DFT results

When spinel O4V2Zn is calculated with PBEsol (remark: not the ground state), the volume is 10.3 Å³ per atom. Experiment gives O4V2Zn (Fd-3m) a volume of 10.62 Å³/atom (diffraction).

We ran r²SCAN+rVV10 on SrNi2Al3 intermetallic [P6/mmm] and found that its volume is 17.0 Å³ per atom.

When ordered Ga0.5Al1.5NAs [Cm] is calculated with MACE-MPA-0 (machine-learned potential) (remark: doubtful: it relaxed to a cell whose proportions differ from the given one's by over 8%), the volume is 15.9 Å³ per atom.

When GaNbO4 (gallium niobium oxide) [F-43m] (under uniaxial strain of +1.5% in the [110] direction) is calculated with N12, the volume is 24.6 Å³ per atom. Experiment gives unstrained GaNbO4 (C2) a volume of 12.59 Å³/atom (diffraction).

When 3R-NbSe2 is calculated with HSE06+D3(BJ), the volume is 20.2 Å³ per atom. As measured, it has a volume of 21.62 Å³/atom (diffraction).

We ran PBEsol on Cs2BaSn2Te4 (cesium barium tin telluride) [C2/m] and found that its volume is 40.7 Å³ per atom.

When Mg6LaTi [P4/mmm] is calculated with PET-OMat-S (machine-learned potential) (remark: not the ground state), the volume is 23.6 Å³ per atom.

We ran PET-OMAD-S+D3(BJ) (machine-learned potential) on Sb4Te4Se3S [P1] and found that its volume is 26.2 Å³ per atom.

When ordered In0.25Al0.75P0.5As0.5 [P-4m2] (under uniaxial strain of -1% in the [110] direction) is calculated with PBEsol, the volume is 22.7 Å³ per atom.

We ran r2SCAN on Pb7SnTe8 (lead tin telluride) [Fm-3m] and found that its volume is 34.6 Å³ per atom.

We ran MACE-MPA-0 (machine-learned potential) on Ca2Sn3Al intermetallic [Cm] and found that its volume is 27.5 Å³ per atom.

We ran r2SCAN on MgCu3B (magnesium copper boride) [Amm2] and found that its volume is 12.4 Å³ per atom.

We ran SevenNet-l3i5 (machine-learned potential) on Ca2PdO4 (calcium palladium oxide) [Cmmm] and found that its volume is 14.8 Å³ per atom.

We ran PET-OMAD-S (machine-learned potential) on Ag2AsCuTe4 [I-4] (+2% (110) biaxial strain) and found that its volume is 29.5 Å³ per atom.

When zircon-type LuPO4 [I41/amd] is calculated with PET-OMAD-S (machine-learned potential), the volume is 11.7 Å³ per atom. Measurements on it find a volume of 11.45 Å³/atom (diffraction).

When AlGaNP [R3m] (+1% (0001) biaxial strain) is calculated with r2SCAN, the volume is 15.8 Å³ per atom.

We ran MACE-MPA-0 (machine-learned potential) on Au2CuSbSe4 [I-42m] (P = 2 GPa) and found that its volume is 25.4 Å³ per atom.

We ran MACE-MPA-0 (machine-learned potential) on Au7Sn intermetallic [Fm-3m] and found that its volume is 18.8 Å³ per atom.

We ran SevenNet-l3i5 (machine-learned potential) on CNZr8 [Fm-3m] and found that its volume is 19.8 Å³ per atom.

We ran CHGNet 0.3.0 (machine-learned potential) on CaF2-type CoSi2 (+2% (110) biaxial strain) and found that its volume is 13.0 Å³ per atom. As measured, unstrained CoSi2 (Fm-3m) has a volume of 12.87 Å³/atom (diffraction).

When SiSe2 [I-42d] (at 3 GPa) is calculated with r2SCAN, the volume is 23.9 Å³ per atom. In experiments on SiSe2 (Ibam) at ambient pressure, the volume is 28.25 Å³/atom (diffraction).

When Ni2Cu3 intermetallic [C2/m] is calculated with HSE06, the volume is 11.3 Å³ per atom.

We ran PBEsol on Tm2In intermetallic [P63/mmc] (P = 3 GPa) and found that its volume is 25.6 Å³ per atom. In the lab, Tm2In (P63/mmc) at ambient pressure shows a volume of 26.58 Å³/atom (diffraction).

We ran HISS on ordered AlSb0.25As0.75 [P21] and found that its volume is 22.2 Å³ per atom.